Simulation summary

## Ba2BiNbO6 (C2/m)
MACE-MPA-0 (machine-learned potential) results
mean atomic volume: 16.4 Å³ per atom

## BaSr3Cd4Bi4S2 (Amm2), at 3 GPa
PBEsol results
mean atomic volume: 29.2 Å³ per atom

## SnGe (C2/m), -3.6% biaxial strain in the (010) plane
r2SCAN results
mean atomic volume: 21.8 Å³ per atom

## Hf4SnS3Se7 (P3m1), -0.8% uniaxial strain along [1-100]
r2SCAN+D3(BJ) results
mean atomic volume: 24.3 Å³ per atom

## Sr2Pt4Ga3Al (P-4m2), -1% uniaxial strain along [001]
PBEsol results
mean atomic volume: 19.1 Å³ per atom

## Nb2PtLi3 (Pmm2)
PBEsol results
mean atomic volume: 15.6 Å³ per atom

## Ca3Cu2O4Cl2 (I4/mmm), -2% biaxial strain in the (100) plane
r2SCAN results
mean atomic volume: 14.0 Å³ per atom

## Si7Ge2Sn5 (R3m), at 4 GPa
PBEsol results
mean atomic volume: 23.9 Å³ per atom

## Ti2Ga (Cmcm)
r2SCAN results
mean atomic volume: 16.1 Å³ per atom
expt.: Ti2Ga (P63/mmc): volume = 16.15 Å³/atom (diffraction)

## copper gallium oxide (C2), I-4 order
PBEsol results
mean atomic volume: 11.6 Å³ per atom
expt.: CuGaO2 (R-3m): volume = 11.32 Å³/atom (diffraction)

## PdTa2O6 (P42/mnm)
PET-OMat-S (machine-learned potential) results
mean atomic volume: 12.4 Å³ per atom

## ZnCu4In (F-43m)
r2SCAN results
mean atomic volume: 13.7 Å³ per atom

## VMoPt14 (Imm2)
SevenNet-0 (machine-learned potential) results
mean atomic volume: 15.6 Å³ per atom

## MnIr7 (I4/mmm)
PBEsol results
mean atomic volume: 13.8 Å³ per atom

## SrAcFeO4 (I4mm), spins parallel
rev-vdW-DF2 results
mean atomic volume: 13.7 Å³ per atom

## Nb2O5 (Pmma)
PET-OMat-S (machine-learned potential) results
mean atomic volume: 13.1 Å³ per atom
expt.: Nb2O5 (C2/c): volume = 11.91 Å³/atom (diffraction)

## C5H3Cl2HgI2P (C2/c)
r2SCAN+D3(BJ)+SOC results
mean atomic volume: 21.0 Å³ per atom

## Mg4SeSTe2 (Aem2)
optPBE-vdW results
mean atomic volume: 29.3 Å³ per atom

## Co4NiCu (P-6)
r2SCAN results
mean atomic volume: 10.8 Å³ per atom

## Ga6NPAs4 (Pm)
r2SCAN results
mean atomic volume: 20.2 Å³ per atom

## SrAu2GeS2Se2 (P21212), P21212 order with 54% unlike pairs
r2SCAN results
mean atomic volume: 26.2 Å³ per atom

## LaPtAu2 (C2/c), at 1.5 GPa
rMS-RPBEl results
mean atomic volume: 21.1 Å³ per atom

## AuC2N3 (Cmcm)
r2SCAN+D3(BJ) results
mean atomic volume: 13.7 Å³ per atom

## C6H11NSe5 (P1)
r2SCAN+D3(BJ) results
mean atomic volume: 12.7 Å³ per atom

## Li4Cu5 (I4/mmm)
SG4 results
mean atomic volume: 12.2 Å³ per atom

## Ta2MoS5Se (Cm)
r2SCAN+D3(BJ) results
mean atomic volume: 19.2 Å³ per atom

## Pb2CSn (Ama2), +1% biaxial strain in the (001) plane
PET-OMAD-S (machine-learned potential) results
mean atomic volume: 26.0 Å³ per atom

## La2Cu2PbSn (P-6m2), +1.6% biaxial strain in the (0001) plane
LDA results
mean atomic volume: 24.1 Å³ per atom

## VCo3 (Pm-3m), +1.6% biaxial strain in the (001) plane
MEAM (force field) results
mean atomic volume: 11.3 Å³ per atom
expt.: unstrained VCo3 (P6/mmm): volume = 11.21 Å³/atom (diffraction)

## Ca2Pd6Ga (C2/m)
HSE06 results
mean atomic volume: 18.2 Å³ per atom

## CrPt6Mn (P4/mmm)
PBEsol results
mean atomic volume: 14.4 Å³ per atom

## GaSc2N3 (Cmcm), +3% biaxial strain in the (100) plane
r2SCAN results
mean atomic volume: 13.0 Å³ per atom